Computed values

Compound & Symmetry & Functional & Mean atomic volume [Å3/atom] & measured \\
\hline
aluminum antimonide (AlSb) & - & r2SCAN & 29 & volume = 28.86 Å³/atom (diffraction) \\
SrSmFeO$_{4}$ & I4mm, No. 107 & HSE06 & 13 & - \\
Sc$_{3}$ZrN$_{3}$ & C2/m, No. 12 & r2SCAN & 13 & - \\
Lu3CuO6 & P-1 & r2SCAN+U & 12 & - \\
Li$_{3}$Nb$_{7}$O$_{19}$ & P6$_{3}$/m, No. 176 & r2SCAN+rVV10 & 12 & - \\
Y2ZnTe & Cmcm & r2SCAN & 27 & - \\
Sc5O7 & C2/m & r2SCAN & 11 & - \\
Fe$_{5}$Co$_{2}$ & R-3m, No. 166 & r2SCAN+rVV10 & 11 & - \\
Rb$_{2}$TcBr$_{6}$ & Fm-3m, No. 225 & r2SCAN+rVV10 & 31 & - \\
MgCd$_{2}$ZnS$_{4}$ & I-4, No. 82 & r2SCAN+rVV10 & 23 & - \\
Sr$_{2}$Au$_{2}$Sn & P4/mbm, No. 127 & r2SCAN & 28 & - \\
CuHg2InS4 & I-4 & HSE06 & 24 & - \\
MnNi$_{6}$Zn & Fm-3m, No. 225 & r2SCAN & 11 & - \\
potassium tetraborate (K$_{2}$B$_{4}$O$_{7}$) & P-1, No. 2 & PBE0 & 12 & volume = 11.92 Å³/atom (diffraction) \\
Nb$_{3}$B$_{4}$ & Immm, No. 71 & r2SCAN & 10 & volume = 10.97 Å³/atom (diffraction) \\
Ca$_{2}$Pd$_{3}$O$_{8}$ & C2/m, No. 12 & r2SCAN+U & 13 & - \\
CdZn3O4 & P-43m & r2SCAN & 13 & - \\
YPd$_{5}$Hg$_{2}$ & I4/mmm, No. 139 & r2SCAN & 17 & - \\
Zn$_{2}$PbGeAs$_{4}$ & I-4, No. 82 & r2SCAN & 25 & - \\
wolframite-type scandium tantalate & - & r2SCAN+rVV10 & 12 & - \\
TiGeTe$_{4}$ & Cmc2$_{1}$, No. 36 & vdW-DF3-opt2 & 28 & - \\
NaMn3Cl8 & C2/m & r2SCANh & 24 & - \\
Cu$_{2}$ZnSiSe$_{2}$S$_{2}$ & P1, No. 1 & r2SCAN & 19 & - \\
Ta$_{2}$Cu & I4/mcm, No. 140 & r2SCAN & 16 & - \\